DFT results

According to r2SCAN meta-GGA, Fe3GaAl2 (P4/mmm) (remark: doubtful: it relaxed to a cell whose proportions differ from the given one's by over 8%) has an elastic constant C44 of 57.21 GPa and a maximum atom-resolved spin moment of 2.264 μB.
According to r2SCAN meta-GGA, Ba4SeTe3 (Pmmm) (at 4.5 GPa) has an a-axis lattice constant of 4.736 Å, a lattice parameter b of 6.723 Å, a unit-cell edge length c of 9.508 Å, a crystal density of 5.546 g/cm³, an average nearest-neighbor distance of 3.322 Å and a minimum first-shell distance around Ba of 3.269 Å.
According to r2SCAN meta-GGA, Ba2CrSbO6 (Fm-3m) has an atomic volume of 13.1 Å3/atom.
According to r2SCAN meta-GGA, CdZn3Te2S2 (Amm2) has an electron band mass of 0.15 m_e.
At the TPSS level, Ta3Ru (Pm-3n) (remark: doubtful: it includes the strain energy of another functional's geometry) shows a heat of formation of -0.24 eV per atom.
According to r2SCAN meta-GGA, Ba2SrGa2O6 (C2/m) has an electron band mass of 0.45 m_e.
At the r2SCAN meta-GGA level, LiICl2 (#194) shows a lowest ω_opt(Γ) (< 0 if imaginary) of -31.24 1/cm.
According to DFT-LDA, Ti2Ag5Au (Cmmm) has a net magnetization of 0.08 μ_B/atom.
At the r2SCAN meta-GGA level, MnMo2Re (#216) (remark: not the ground state; doubtful; without LO-TO splitting) shows a highest optical phonon frequency at Γ of 218 1/cm.
According to GGA-PBEsol, Sn3Mn4Ca4Ge (#107) (with the lattice vectors of Sr4Mn4Sn3Ge) has an average nearest-neighbor distance of 2.850 Å and an average distance from the Ca site to its first coordination shell of 3.504 Å.
According to DFT-LDA, ZnCd4O5 (#79) has an electronic DOS in a window of about ±0.2 eV centered on the Fermi energy of 0.204 states/eV per atom.
At the AK13 level, AcLi2BSeS3 (#8) shows a harmonic mean of the directional hole effective masses of 0.965 m_e.
At the MACE-MPA-0 (machine-learned potential) level, IrPdZnGa (F-43m) shows an incompressibility of 182 GPa.
According to MACE-MPA-0 (machine-learned potential), NiMnFe (#107) has a heat of formation of 0.02 eV per atom.
At the GGA-PBEsol level, Ni2CaGe2 (#139) shows an atomic volume of 16.1 Å3/atom.
According to SOGGA, Si5C2Ge3 (#8) has an atomic volume of 15.8 Å3/atom.
At the GGA-PBEsol level, B6O (R-3m) shows an atomic volume of 7.3 Å3/atom. Measurements on B6O (R-3m) find a volume of 7.34 Å³/atom (diffraction).
At the GGA-PBEsol level, IrHf3Zr2 (#166) (remark: without LO-TO splitting) shows a highest optical phonon frequency at Γ of 218 1/cm.
At the GGA-PBEsol level, TiHf2Mg2 (#139) (remark: without LO-TO splitting) shows a highest optical phonon frequency at Γ of 248 1/cm.
At the HSE06 hybrid DFT level, CdMgO2 (#160) (pressurized to 2 GPa) shows a computed lowest direct bandgap of 2.191 eV.
According to HSE06 hybrid DFT, GaNi2La2As (#187) has a heat of formation of -0.87 eV per atom.
At the r2SCAN+D3(BJ)+SOC level, SnVS3Se (#6) shows a net magnetization of 0.17 μ_B/atom.
At the r2SCAN meta-GGA level, scheelite-type barium molybdate shows an incompressibility of 64 GPa. Experimentally, it has a bulk modulus of 56 GPa (scheelite, high-pressure synchrotron powder X-ray diffraction).
According to GGA-PBEsol, ilmenite-type zinc metatitanate has a heat of formation of -2.46 eV per atom. As measured, it has a formation enthalpy of -309.1 kcal/mol (298 K).